DFT results

formula  symmetry  case  theory  remark  result  experimental value
rhombohedral ordered Zn0.25Hg0.75Te  No. 160  -  revM06  -  calculated Eg^dir 1.636 eV  -
orthorhombic ordered Cd0.25Mg0.75Te  No. 25  -  HSE06  -  calculated Eg^dir 2.719 eV; harmonic average of the effective mass of holes over crystal directions 0.386 m0; shear modulus (VRH average) 13.77 GPa; Hill Young's modulus EH 36.81 GPa; Voigt-Reuss-Hill Poisson ratio ν_VRH 0.337; polycrystalline P-wave velocity 3.637 km/s  Cd0.25Mg0.75Te (alloy, F-43m): band gap = 2.8 eV (film)
rhombohedral Pb4GeSe3Te2  No. 160  -  TASK  doubtful: the cells may differ in a second way, such as a distortion that only some of them made, so their differences needn't come from the stated change  calculated Eg^dir 0.862 eV  -
triclinic Ag2Zn2AlGaTe6  No. 1  under an applied pressure of 3 GPa  PBEsol+D3(BJ)  -  calculated Eg^dir 0.403 eV  -